Simulation summary

Within hybrid DFT (HSE06), CaLaZr2O6 (space group R32) is found to have a density of electronic states g(E) within roughly 0.2 eV on either side of the Fermi level of 0.295 states/eV per atom.
Within DD-RSH-CAM, beta-cristobalite-type GeO$_{2}$ (space group I$\bar{4}$2d) (ε$_{biax}$ = +1% in the (001) plane) is found to have a calculated E$_{g}$ of 8.4 eV. In the lab, unstrained GeO2 (amorphous) shows an optical gap of 5.63 eV.
Within CHGNet 0.3.0+D3(BJ) (machine-learned potential), Zn$_{2}$HgMg$_{2}$O$_{5}$ (space group R3m) (remark: without LO-TO splitting) is found to have a highest-frequency Γ mode without LO–TO splitting of 543 cm⁻¹.
GaSr$_{2}$PO$_{6}$ (space group Fm$\bar{3}$m) was studied in AM05, where its direction-averaged hole mass m$_{h}$ (harmonic mean) equals 0.965 m0.
Within MGGAC, NiFeCo$_{2}$Zr$_{2}$ (space group C2/m) is found to have a density of electronic states g(E) within roughly 0.2 eV on either side of the Fermi level of 0.806 states/eV per atom, a DOS spin polarization near E$_{F}$ of -6.52 % and a highest spin moment of any atom of 2.703 μB.
GaRh$_{3}$ (space group P6$_{3}$/mmc) was studied in hybrid DFT (HSE06), where its stiffness matrix element C33 equals 450.8 GPa, its stiffness matrix element C44 equals 39.59 GPa, its Poisson's ratio ν$_{H}$ in the Hill approximation equals 0.383, its speed of sound (longitudinal, polycrystalline) equals 5.329 km/s, its transverse elastic wave velocity in the polycrystal equals 2.322 km/s and its θ$_{D}$ from elastic constants equals 326.9 K.
Within GFN1-xTB (tight binding), body-centered tetragonal Sn (space group I4/mmm) is found to have a V/N of 20 Å^3/atom. In experiments on it, the volume is 29.51 Å³/atom (diffraction).
Within DFT-PBEsol, InMoTiC (space group P$\bar{6}$m2) is found to have a calculated E$_{g}$ of 0.0 eV.